Computed values

formula & space group & system & theory & remark & result & experiment \\
\hline
Mg4Ra2Se5S & C2, No. 5 & - & GGA-PBEsol & - & bulk modulus K 49 GPa & - \\
GaSe & Fm-3m & - & DFT-LDA & - & electronic DOS in a window of about ±0.2 eV centered on the Fermi energy 0.384 states/eV per atom; Fermi velocity averaged over the Fermi surface 10.57 10⁵ m/s & - \\
PdSnSb2 & Cmmm & - & r2SCAN+SOC & - & E_f -0.1 eV per atom & - \\
Ti2NbC2N & P3m1, No. 156 & - & DFT-LDA & - & electronic DOS in a window of about ±0.2 eV centered on the Fermi energy 0.342 states/eV per atom & - \\
CdGa2Se4 & P-42m & - & DFT-LDA & - & V/N 25 A^3/atom & CdGa2Se4 (I-4): volume 25.28 Å³/atom (diffraction) \\
Ni4Cu3Ge2 & P-3m1, No. 164 & - & r2SCAN+rVV10 & - & E_f -0.1 eV per atom & - \\
AlAg2Sr2 & Immm, No. 71 & - & GGA-PBEsol & without LO-TO splitting & highest Γ-point phonon frequency 233 cm^-1 & - \\
PbSi2CGe2 & P3m1, No. 156 & (11-20) biaxial strain, ε_∥ = +3%, ε_⊥ = 0 & r²SCAN & - & frequency of the lowest Γ-point optical mode (negative values denote imaginary frequencies) 61.42 cm^-1 & - \\
ordered In0.5Ga0.5S & Pmn21, No. 31 & - & GGA-PBEsol & - & mass density 4.838 g/cm3; nearest-neighbor distance averaged over all atoms 2.382 Å; lattice parameter along the a axis 3.770 Å; c lattice constant 10.14 Å; average distance between In and its 4 nearest neighbours 2.571 Å; average distance between Ga and its 4 nearest neighbours 2.420 Å & - \\
AlAgNiZr & P-6m2, No. 187 & - & DFT-LDA & - & electronic DOS in a window of about ±0.2 eV centered on the Fermi energy 0.559 states/eV per atom & - \\
PdNi2Pt6Co3 & P-1, No. 2 & - & GGA-PBEsol & - & calculated band gap E_g 0.0 eV & - \\
CoCsS2 & Immm, No. 71 & -1.2% axial strain in the [001] direction & GGA-PBEsol & - & electronic DOS in a window of about ±0.2 eV centered on the Fermi energy 0.683 states/eV per atom; spin polarization near E_F -34.55 %; maximum site-projected spin moment 0.459 μB; strain-induced change in total energy 0.307 meV atom⁻¹; stress along the uniaxial loading direction (positive for tension) -0.278 GPa & - \\
YLa3O8 & Cm, No. 8 & - & AM05 & - & V/N 15 A^3/atom & - \\
Mo3Ti & Fm-3m, No. 225 & - & PET-OMAD-S (machine-learned potential) & - & longitudinal sound velocity v_l (polycrystalline) 5.663 km/s; transverse elastic wave velocity in the polycrystal 2.538 km/s; Θ_D (elastic) 344.1 K & - \\
Mo2SSeTe2 & R3m, No. 160 & - & r2SCAN+rVV10+SOC & - & calculated band gap E_g 0.5 eV & - \\
tantala & Cmmm, No. 65 & - & GGA-PBEsol & - & lattice parameter along the a axis 3.845 Å; lattice constant b 13.02 Å; c lattice constant 3.865 Å; mass density 7.585 g/cm3; nearest-neighbor distance averaged over all atoms 1.936 Å; shortest bond length from O to its first coordination sphere 1.903 Å & Ta2O5 (rhombic): density 8.2 g/cm³ \\
Sc2O & P63mc & - & GGA-PBEsol & - & ρ × λ parallel to the c axis 14.59 10⁻¹⁶ Ω m² & - \\
Ba2CsO6At & R-3, No. 148 & - & HISS & - & m_e* 0.69 m₀ & - \\
ZnHgSSe & R3m, No. 160 & - & Stillinger-Weber (force field) & without LO-TO splitting & highest Γ-point phonon frequency 423 cm^-1 & - \\
L12 Pd3V & - & - & PBEsol+SOC & - & electronic DOS in a window of about ±0.4 eV centered on the Fermi energy 1.046 states/eV per atom; maximum site-projected spin moment 1.323 μB; largest magnitude of the atomic orbital moment μ_L 0.028 μB & - \\
Au4Al & Cmmm & - & r2SCAN+D4+SOC & - & V/N 18 A^3/atom & Au4Al (P213): volume 16.59 Å³/atom (diffraction) \\
L21-AlTiNi2 & - & - & GGA-PBEsol & - & V/N 12 A^3/atom & - \\
RbNaTeBr4Cl2 & C2 & - & PET-OMAD-S+D3(BJ) (machine-learned potential) & doubtful: it relaxed to a cell whose proportions differ from the given one's by over 8%; without LO-TO splitting & highest Γ-point phonon frequency 254 cm^-1 & - \\
Ca2SnTe3 & P-3m1 & - & GGA-PBEsol & - & E_f -1.2 eV per atom & - \\